(110) fcc gold surface, 4.3 Å slab
functional: GGA-PBEsol
mean distance to the nearest neighbour: 2.822 Å
distance between the film's outermost nuclei: 2.795 Å
shortest distance between two atoms: 2.795 Å

MnPtSb (space group F-43m), (110) surface, 4.3 Å film
functional: PET-OMat-S (machine-learned potential)
surface energy: 1.0 J/m²

platinum bismuth telluride (PtBiTe) (space group P2₁3), bismuth-site tungsten (W_Bi), dopant: W, 25%
functional: LDA
density of states within about 0.4 eV of the Fermi level: 0.652 states/eV per atom

Fe₁₄CoPd intermetallic (space group Pm3̄m)
functional: WC
density of states within about 0.4 eV of the Fermi level: 0.864 states/eV per atom
spin polarisation near the Fermi level: -6.16 %
largest spin moment on one atom: 2.517 μB

As3Sb3Se4Te5, sheet
functional: vdW-DF-C09
remark: doubtful
ionization potential: 4.7 eV

zinc-blende gallium(III) antimonide
functional: PW91
remark: doubtful: it includes the strain energy of another functional's geometry
energy of formation: -0.2 eV per atom
experiment: formation enthalpy -41.9 kJ/mol

Ga₃As₂Sb (space group P3m1), antimony-site sulfur (S_Sb) (site 2 of 2), 1 in every 6 substituted
functional: r²SCAN
substitution energy: -0.5 eV

MnFeCo₆ intermetallic (space group Pmm2), cobalt-site nickel (Ni_Co) (site 5 of 6), 1 in every 24 substituted
functional: GGA-PBE
remark: doubtful
substitution energy: 0.0 eV